When telluronevskite (Bi3TeSe2) (P-3m1) (metal: Al, role: anode) is calculated with r2SCAN+D4, the average voltage vs. Al down to 0.05 V is 0.39 V, the Al storage capacity down to 0.05 V is 176 mAh/g and the volumetric change when discharged against aluminum to a 0.05 V cut-off is 30 %.
We ran the study of adsorption in HSE06 (starting from r2SCAN's structures) on a (10-110) slab of rhombohedral Ti5CN4 (R-3m) and found that its HSE06 ΔE_ads(Cl) is -1.567 eV.
We ran r2SCAN meta-GGA on the neutral O vacancy (VO) in rhombohedral CoNi3O6 (R-3) (O-rich) and found that its defect formation energy is 2.22 eV.
When a (001) slab of tetragonal Sc2BaO2 (I4/mmm) is calculated with r2SCAN+rVV10, the E_surf is 0.76 J m-2.
We ran r2SCAN+rVV10 on a (100) slab of olivine-type Mg2SiSe4 and found that its E_surf is 0.45 J m-2.
We ran r2SCAN+rVV10 on a (10-11) slab of trigonal Zn2CaAs2 (P-3m1) and found that its E_surf is 0.62 J m-2.
When a (001) slab of tetragonal Ag2BaGeS4 (I-42m) is calculated with r2SCAN meta-GGA, the E_surf is 0.35 J m-2.
We ran r2SCAN+rVV10 on monoclinic Cd(C4H3O2N2)Cl·H2O (P2_1/c) and found that its ΔHf is -0.66 eV atom⁻¹.
When trigonal ordered Ga0.5Al0.5N (P3m1) is calculated with r2SCAN+rVV10, the bulk elastic modulus is 207 GPa.
We ran r2SCAN meta-GGA on monoclinic TcSn11Sr4O16 (Pm) (remark: the magnetic order is undecided) and found that its net magnetization is 0.09 μB/atom.
When Cu2MgSnSe4 (I-42m) is calculated with r2SCAN meta-GGA, the elastic shear modulus is 22 GPa and the Young's modulus E is 59 GPa.
When AgCu3Al4Se8 (P1) is calculated with r2SCAN+rVV10, the elastic shear modulus is 27 GPa and the Young's modulus E is 72 GPa.
When triclinic Be8MnSi7As12P4 (P1) is calculated with r2SCAN meta-GGA, the atomic volume is 18.4 Å³ per atom.
We ran HSE06 hybrid DFT on ZnAl4As4Se (R3m) and found that its computed band gap is 2.14 eV.
When triclinic Zr7SrSbO16 (P1) is calculated with r2SCAN0, the site magnetic moment (max.) is 0.11 μB and the magnetization is 0.04 T.
When A15 GaNb3 (Pm-3n) (compare: mixture) is calculated with DFT-LDA, the computed LDA band gap is 0.00 eV. When it is measured, the band gap is 0 eV (a metal, no gap).